Calculated properties

At the r2SCAN level, monoclinic InTi$_{4}$Sb [C2/m] shows a maximum spin moment within an atomic sphere of 0.61 μ_B.
According to r2SCAN+U, tetragonal In$_{2}$Co$_{2}$O$_{7}$ [I4$_{1}$/amd] has a maximum spin moment within an atomic sphere of 1.05 μ_B and an energy of the lowest competing magnetic order relative to the lowest altermagnetic order of -0.3 meV per magnetic atom.
At the r2SCAN level, orthorhombic GaIrV [Cmcm] shows a maximum spin moment within an atomic sphere of 1.14 μ_B.
At the r2SCAN+rVV10 level, orthorhombic MnBaS$_{2}$ [Pnma] shows a maximum spin moment within an atomic sphere of 3.98 μ_B and an energy of the lowest competing magnetic order relative to the lowest altermagnetic order of -65 meV per magnetic atom.
At the r2SCAN+U level, RbFePaO5 [C2/c] shows a maximum spin moment within an atomic sphere of 3.18 μ_B.
According to r2SCAN+rVV10, monoclinic YbO$_{2}$H$_{2}$Cl [P2$_{1}$/m] has a maximum spin moment within an atomic sphere of 0.94 μ_B.
As measured, FeCuO2 (R-3m) has an ordered moment of 4.4 μB (for Fe, by neutron diffraction). At the r2SCAN+U level, delafossite FeCuO$_{2}$ shows a maximum spin moment within an atomic sphere of 3.99 μ_B.
According to r2SCAN, orthorhombic ZnCuKF$_{6}$ [Imma] has a maximum spin moment within an atomic sphere of 1.17 μ_B and an energy of the lowest competing magnetic order relative to the lowest altermagnetic order of -1.8 meV per magnetic atom.
According to r2SCAN, monoclinic CoMn$_{3}$AsP$_{3}$ [Pm] has a maximum spin moment within an atomic sphere of 2.52 μ_B.
At the r2SCAN+U level, orthorhombic Pu$_{2}$CoZnO$_{8}$ [Cmmm] shows a maximum spin moment within an atomic sphere of 2.51 μ_B.
At the r2SCAN+U level, triclinic MgMnVP$_{2}$O$_{8}$F$_{2}$ [P1] shows a maximum spin moment within an atomic sphere of 4.09 μ_B.
According to r2SCAN+U+rVV10, monoclinic WKCl$_{6}$ [C2/c] has a maximum spin moment within an atomic sphere of 0.63 μ_B, an average spin splitting within 1 eV below the valence band maximum of 0.020 eV, an average spin splitting within 1 eV above the conduction band minimum of 0.046 eV and an energy of the lowest competing magnetic order relative to the lowest altermagnetic order of 0.2 meV per magnetic atom.